formula; space group; case; theory; remark; result; experimental value
Cr1 In1 O8 V2; C2/m; -; PET-OMat-S (machine-learned potential); without LO-TO splitting; ω_max(Γ) 904 1/cm; -
Fe1 Nb1 Se2 Te2; P-6m2; -; DFT (PBEsol); -; "mean density of states in a window of roughly ±0.2 eV centred on EF 0.912 states/eV per atom; spin polarization P close to the Fermi level -12.35 %; largest single-site spin moment (m_max) 1.963 μ_B"; -
paraelectric LiNbO3; R-3c; -; PBE0@PBE; -; computed bandgap 5.19 eV; LiNbO3 (R3c): optical gap 3.68 eV (direct, stoichiometric composition)
zinc-blende SiGe; -; +1.12% shear strain between [110] and [001]; revPBE; -; computed smallest valence-to-conduction band gap at the same k-point 1.239 eV; -
Ge1 Sn1; P63/mmc; -; DFT (PBEsol); -; volume per atom 23.8 Å3/atom; -
I3 P1; R-3; at 8 GPa; r2SCAN+D3(BJ); -; computed smallest valence-to-conduction band gap at the same k-point 1.586 eV; -
CoPd; P-6m2; -; DFT (PBEsol); doubtful: the k-mesh, or the interpolation on it, may be too coarse; largest single-site spin moment (m_max) 2.006 μ_B; CoPd (phase not stated): ordered moment 1.97 μB (for Co, neutron diffraction)
Nb1 O6 Ru1 Sr2; P4/mbm; -; DFT (LDA); -; net spin moment 0.09 μB/atom; -
Bi1 Na1 O6 Sn1 Ti1; R3; -3% uniaxial strain along [11-20]; SCAN; -; computed smallest valence-to-conduction band gap at the same k-point 2.855 eV; -
Br2 Cl3 K5; R-3m; +2.4% shear strain between [0001] and [11-20]; DFT (PBEsol); -; electron effective mass m* 0.41 m₀; -
O3 Y2; Pbcn; -; MACE-MPA-0 (machine-learned potential); -; "Hill-averaged shear modulus GH 62.81 GPa; E_VRH 164.3 GPa"; O3 Y2 (Ia-3): shear modulus 66.3 GPa (single crystal, 295 K, Brillouin spectroscopy), Young's modulus 181.1 GPa (polycrystal, 293 K)
h-BN; -; -2.4% biaxial strain in the (0001) plane; non-SCC DFTB+LJ (tight binding); doubtful; directional harmonic mean hole mass ⟨1/mh*⟩⁻¹ 0.861 m₀; -
Ba1 Sb2; P21/m; +1.2% uniaxial strain along [001]; DFT (PBEsol); doubtful; mean density of states in a window of roughly ±0.2 eV centred on EF 0.148 states/eV per atom; -
Ge3 N8 Si2 Sn1; Pm; -1.5% uniaxial strain along [100], other dimensions held; DFT (PBEsol); -; electron effective mass m* 0.32 m₀; -
ZrVN2; P4/mmm; at 2.5 GPa; DFT (PBEsol); -; "lattice parameter a 3.076 angstrom; cell parameter along the c axis 4.353 angstrom; density 6.862 g cm⁻³; ⟨dNN⟩ 2.175 angstrom; mean bond length between the Zr site and its 6 nearest neighbours 2.175 angstrom"; -
Zr4CN3; Pm-3m; -; MACE-MPA-0 (machine-learned potential); -; formation energy from the elements -1.58 eV per atom; -
Mg3 Na2 P2 S1; P4/mmm; on the lattice of Mg3Ag2P2S; DFT (PBEsol); -; computed bandgap 0.00 eV; -
Fe5ZnO8; F-43m; -; DFT (PBEsol); not the ground state; "lattice parameter a 8.072 angstrom; density 5.969 g cm⁻³; ⟨dNN⟩ 1.914 angstrom; d_min(O–first shell) 1.902 angstrom; maximum first-shell bond length around oxygen 1.938 angstrom"; -
Tl2InScF6; Fm-3m; -; DFT (LDA); -; computed bandgap 1.76 eV; -
alpha-alane (AlH3); -; -; DFT (PBE); doubtful; directional harmonic mean hole mass ⟨1/mh*⟩⁻¹ 2.416 m₀; -
Al1 Ga1 N1 P1; P3m1; -; PET-OMAD-S (machine-learned potential); -; lowest Γ-point phonon frequency excluding acoustic modes (imaginary reported as negative) 107.2 1/cm; -
Ta2AgCu3; P3m1; -; SevenNet-0 (machine-learned potential); -; formation energy from the elements 0.24 eV per atom; -
In1 Li1 Mo1 O4; Cm; -; MACE-MPA-0 (machine-learned potential); -; lowest Γ-point phonon frequency excluding acoustic modes (imaginary reported as negative) -53.15 1/cm; -
Fe1 S6 Ta3; P6322; spins ferromagnetic; DFT (r2SCAN); -; net spin moment 0.11 μB/atom; -
Ga1 Hg1 Sb2 Zn1; P2/m; -; DFT (PBE); -; volume per atom 26.7 Å3/atom; -
CaMgAsI; Pmm2; +2% biaxial strain in the (001) plane; DFT (PBEsol); -; volume per atom 36.1 Å3/atom; -
Mo1 N2 V1; P-3m1; -; DFT (PBEsol); without LO-TO splitting; ω_max(Γ) 644 1/cm; -
Ag2 Al1 Ga1 Se4; I-4; -; PET-OMAD-S+D3(BJ) (machine-learned potential); -; lowest Γ-point phonon frequency excluding acoustic modes (imaginary reported as negative) 12.66 1/cm; -
Ge1 Sn5; F222; -2% biaxial strain in the (001) plane; PET-OMAD-S (machine-learned potential); -; volume per atom 24.9 Å3/atom; -
beta-BiPd; -; -0.8% biaxial strain in the (100) plane; WC; -; mean density of states in a window of roughly ±0.4 eV centred on EF 0.441 states/eV per atom; -
Mg1 Mn1 O2; P3m1; -; DFT (r2SCAN); not the ground state; largest single-site spin moment (m_max) 4.460 μ_B; -
LaTiSi2; Pmn21; +1% biaxial strain in the (001) plane; DFT (r2SCAN); -; computed bandgap 0.00 eV; -